Simulation summary

1. CoC14N2H18O5 [Pm], fluorine substituting for oxygen (site 1 of 5), substituted fraction x = 1/5: rVV10 theoretical widest gap near the Fermi level 0.740 eV, theoretical gap between filled and empty levels 0.327 eV
2. In3GaSe2S2 [P3m1]: DD-r2SCANH theoretical widest gap near the Fermi level 1.748 eV, theoretical gap between filled and empty levels 1.748 eV
3. InZn3AgS5 [P1]: DD-RSH-CAM theoretical widest gap near the Fermi level 3.054 eV, theoretical gap between filled and empty levels 3.054 eV
4. Ga2In2P3Sb [P1], neutral phosphorus vacancy defect (next to 3 Ga and 1 In), periodic cell with 32 atoms: r²SCAN theoretical widest gap near the Fermi level 0.338 eV, theoretical gap between filled and empty levels 0.000 eV
5. Cu2CdSnSe3Te [P1]: HSE12s theoretical widest gap near the Fermi level 0.859 eV, theoretical gap between filled and empty levels 0.859 eV
6. Rb2Po3 [Cc]: HSE06 theoretical widest gap near the Fermi level 0.682 eV, theoretical gap between filled and empty levels 0.682 eV
7. TiHfSe4 [Imma]: HSE06 theoretical widest gap near the Fermi level 0.214 eV, theoretical gap between filled and empty levels 0.214 eV
8. ZnCa2O3 [Immm], neutral oxygen vacancy defect (site 2 of 2), periodic cell with 30 atoms: GW (G0W0 from r2SCAN) theoretical widest gap near the Fermi level 3.320 eV, theoretical gap between filled and empty levels 3.320 eV
9. NiCuC4N4, sheet: r²SCAN (remark: doubtful) theoretical widest gap near the Fermi level 1.532 eV
10. Mg2PN3 [Cmc21]: HISS theoretical widest gap near the Fermi level 6.075 eV, theoretical gap between filled and empty levels 6.075 eV [experiment: band gap = 5.0 eV (powder, diffuse reflectance)]
11. SnHf2GeO8 [Cmm2], chlorine substituting for oxygen (site 4 of 4), substituted fraction x = 1/32: PBEsol theoretical widest gap near the Fermi level 2.273 eV, theoretical gap between filled and empty levels 0.000 eV
12. Mg7ZnO8 [P4/mmm], Ca substituting for Mg (site 4 of 4), 1 in 28: r2SCAN+D4 theoretical widest gap near the Fermi level 3.839 eV, theoretical gap between filled and empty levels 3.839 eV
13. 3R β-CuCNS [R3m], B substituting for C, 1 in 13: LDA theoretical widest gap near the Fermi level 2.171 eV, theoretical gap between filled and empty levels 0.000 eV [experiment: CuCNS (β, R3m): optical gap = 3.6 eV (p-type, absorption edge at 345 nm, diffuse reflectance)]
14. C3N [Cmmm]: HSE06+D3(BJ) theoretical widest gap near the Fermi level 0.220 eV, theoretical gap between filled and empty levels 0.220 eV
15. Fe2CuAgO4 [P-6m2], gold substituting for silver, substituted fraction x = 1/4: HISS theoretical widest gap near the Fermi level 2.244 eV, theoretical gap between filled and empty levels 2.244 eV, net spin moment of the cell 40 μB, largest spin moment on one atom 4.241 μB
16. CrNa2F4 [P21/c]: DD-r2SCANH theoretical widest gap near the Fermi level 6.668 eV, theoretical gap between filled and empty levels 6.668 eV, largest spin moment on one atom 3.364 μB
17. BaSb2B2O7 [R32], mercury substituting for boron, substituted fraction x = 1/6: PBEsol theoretical widest gap near the Fermi level 1.850 eV, theoretical gap between filled and empty levels 0.023 eV
18. Al3Ga3As2Sb4 [Pmm2]: r2SCAN+D4 theoretical widest gap near the Fermi level 0.478 eV, theoretical gap between filled and empty levels 0.478 eV
19. MoMgF5 [C2/c], calcium substituting for magnesium, substituted fraction x = 1/4: HSE06 (remark: not the ground state) theoretical widest gap near the Fermi level 3.498 eV, theoretical gap between filled and empty levels 3.498 eV, net spin moment of the cell 12 μB, largest spin moment on one atom 1.984 μB
20. WMo3Se6Te2 [Pmm2], Sb substituting for Te, 1 in 4: HSE06+D3(BJ) (remark: doubtful: a hybrid seldom loses a moment, so this one has probably kept a false state from its start) theoretical widest gap near the Fermi level 0.907 eV, theoretical gap between filled and empty levels 0.000 eV, net spin moment of the cell 0.000 μB, largest spin moment on one atom 0.000 μB
21. BiSc2NaO6 [R3], neutral sodium antisite on the bismuth site, periodic cell with 40 atoms: r2SCAN0 (remark: doubtful) theoretical widest gap near the Fermi level 1.799 eV
22. HP2-SiS2, copper substituting for silicon (site 2 of 3), substituted fraction x = 1/12: HSE06 (remark: doubtful: the moment doesn't fit the electron count, so bands are partly filled on this k-mesh) theoretical widest gap near the Fermi level 2.426 eV, theoretical gap between filled and empty levels 0.000 eV, net spin moment of the cell 0.500 μB, largest spin moment on one atom 0.125 μB
23. Pb2CdSTe2 [P-3m1], neutral Te vacancy, 24-atom cell: HISS theoretical widest gap near the Fermi level 0.563 eV, theoretical gap between filled and empty levels 0.480 eV
24. Zn6SSe5 [R3], cadmium substituting for zinc (site 4 of 4), substituted fraction x = 1/24: PBEsol theoretical widest gap near the Fermi level 1.324 eV, theoretical gap between filled and empty levels 1.324 eV
25. Sn5Pt5Nb4 [P1], nickel substituting for platinum (7-fold site), substituted fraction x = 1/10: r2SCAN+rVV10 theoretical widest gap near the Fermi level 0.962 eV, theoretical gap between filled and empty levels 0.962 eV
26. Ga2HgSe3Te [P1], neutral selenium antisite on the mercury site, periodic cell with 35 atoms: PBEsol theoretical widest gap near the Fermi level 0.862 eV, theoretical gap between filled and empty levels 0.862 eV
27. VMgO3 [Cmcm], aluminum substituting for magnesium, substituted fraction x = 1/6: HISS (remark: doubtful) theoretical widest gap near the Fermi level 2.916 eV
28. NiMnSe2O8 [P-3m1], neutral manganese antisite on the selenium site, periodic cell with 36 atoms: AM05 (remark: not the ground state; doubtful) theoretical widest gap near the Fermi level 0.536 eV
29. GaCrF4 [C2/c], zinc substituting for gallium, substituted fraction x = 1/6: HISS theoretical widest gap near the Fermi level 1.980 eV, theoretical gap between filled and empty levels 0.586 eV, net spin moment of the cell 19 μB, largest spin moment on one atom 3.082 μB
30. α-Ga2O3 [R-3c], H substituting for O, 1 in 24: HSE06 theoretical widest gap near the Fermi level 4.594 eV, theoretical gap between filled and empty levels 0.000 eV [experiment: undoped Ga2O3 (α, corundum, R-3c): band gap = 5.1 eV]
31. ferroelectric LiNbO3 [R3c], Re substituting for Li, 1 in 14: HSE06 theoretical widest gap near the Fermi level 2.297 eV, theoretical gap between filled and empty levels 2.175 eV [experiment: undoped LiNbO3 (trigonal, R3c): band gap = 4.2 eV (single crystal)]
32. minium (Pb3O4), copper substituting for lead (3-fold site), substituted fraction x = 1/12: HSE06 theoretical widest gap near the Fermi level 2.230 eV, theoretical gap between filled and empty levels 2.230 eV, net spin moment of the cell 1 μB, largest spin moment on one atom 0.735 μB [experiment: undoped Pb3O4 (red lead, P42/mbc): band gap = 2.25 eV]